DFT (r2SCAN) predicts that tetragonal intermetallic Fe$_{2}$Al [I4/mcm, No. 140] has a lowest optical phonon at the zone centre (negative if imaginary) of -26.98 cm⁻¹.
PET-OMAD-S (machine-learned potential) gives In3AlP3As [R3m] a volume of 24.7 Å³ per atom.
DFT (PBEsol) predicts that orthorhombic H1 K1 O2 Si1 [Cmcm, No. 63] (constrained to the KCO$_{2}$H lattice) has a calculated band gap of 1.66 eV.
r2SCAN+D3(BJ) predicts that Ba2Bi3 [Immm] (+1% biaxial strain in the (001) plane) has a calculated band gap of 0.00 eV. Experimentally, unstrained Ba2Bi3 (Immm) has a band gap of 0 eV (a metal, no gap).
DFT (PBEsol) gives monoclinic sodium thallium sulfide (NaTlS$_{5}$) [Cm, No. 8] an elastic Debye temperature of 179.4 K.
PET-OMAD-S (machine-learned potential) predicts that tetragonal zirconium rhodium germanide (Zr$_{4}$RhGe) [I422, No. 97] (remark: without LO-TO splitting) has a highest zone-center phonon of 236 cm⁻¹.
OFR2 gives orthorhombic scandium hafnium nitride (Sc$_{2}$HfN$_{2}$) [Immm, No. 71] a volume of 13.8 Å³ per atom.
DFT (PBEsol) predicts that trigonal potassium hexafluororuthenate(V) [P312, No. 149] (remark: doubtful) has an electron effective mass of 7.20 electron masses.
DFT (r2SCAN) gives tetragonal bismuth oxyselenide [I4/mmm, No. 139] ([100]–[001] shear strain: +3.6%) a mean distance to the nearest neighbour of 2.476 Å, a shortest distance from O to its first shell of neighbours of 2.291 Å and a longest distance from O to its first shell of neighbours of 2.351 Å.
DFT (r2SCAN) predicts that ceria (CeO2) [Fm-3m] (+1.6% uniaxial strain along [110]) has a volume of 13.4 Å³ per atom. Measurements on unstrained CeO2 (Fm-3m) find a volume of 13.19 Å³/atom (295 K, diffraction).
AM05 gives orthorhombic lanthanum indium selenide (LaInSe$_{2}$) [Pmn2$_{1}$, No. 31] a volume of 26.0 Å³ per atom.
DFT (LDA) predicts that trigonal Ba2 Cl1 H3 [P$\bar{3}$m1, No. 164] has an elastic constant C33 of 50.37 GPa, an elastic constant C44 of 22.58 GPa, a Poisson's ratio (Hill average) of 0.275, a longitudinal speed of sound in a polycrystal of 3.862 km/s, a transverse speed of sound in a polycrystal of 2.151 km/s and an elastic Debye temperature of 267.5 K.